- C2Cs2Pd in P-3m1, No. 164: PET-OMat-S (machine-learned potential) (remark: without LO-TO splitting) maximum zone-center phonon frequency (no LO-TO splitting) 1829 cm-1; vs experimental value: highest zone-centre phonon = 1841 cm⁻¹ (powder, Raman)
- marcasite-type RuSb2, -1% (001) biaxial strain: PET-OMat-S+D3(BJ) (machine-learned potential) elastic strain energy 4.805 meV per atom, avg. in-plane stress (+ = tension) -3.759 GPa
- AlGaIn2Sb4 in R3m, No. 160: PET-OMat-S (machine-learned potential) elastic modulus C44 18.78 GPa
- Co2Pd in P-3m1, No. 164, +1.5% equibiaxial strain in (0001), other strain components zero: MEAM (force field) elastic strain energy 8.120 meV per atom, avg. in-plane stress (+ = tension) 6.665 GPa
- HfSi4TaZr2 in Pmmm, No. 47, at 4.5 GPa: DFT (PBEsol) density of states within about 0.2 eV of the Fermi energy 0.484 states/eV per atom
- O4ScTa in P-4m2, No. 115: revPBE calculated energy gap 2.67 eV
- La3LuO6 in Pm, No. 6: DFT (PBE) avg. NN distance at the Lu site (4 neighbors) 2.154 Å
- Ca2O4Sn in Pbam, No. 55: HSE06@PBE calculated smallest valence-to-conduction band gap at the same k-point 4.536 eV; vs experimental value: band gap = 5.05 eV
- Fe2H2SnTi in Amm2, No. 38: DFT (r2SCAN) (remark: doubtful) calculated energy gap 0.00 eV
- ClCo2P in P-4m2, No. 115: PET-OMat-S (machine-learned potential) E_f -0.05 eV/atom
- anatase-type O2Sn in I41/amd, No. 141, -1.2% (001) biaxial strain: PET-OMat-S (machine-learned potential) mean atomic volume 14.1 Å^3/atom; vs experimental value: unstrained O2Sn (P42/mnm): volume = 11.91 Å³/atom (diffraction)
- Al7As6P in R3, No. 146: r2SCAN+D3(BJ) direction-averaged hole mass mh (harmonic mean) 0.286 m0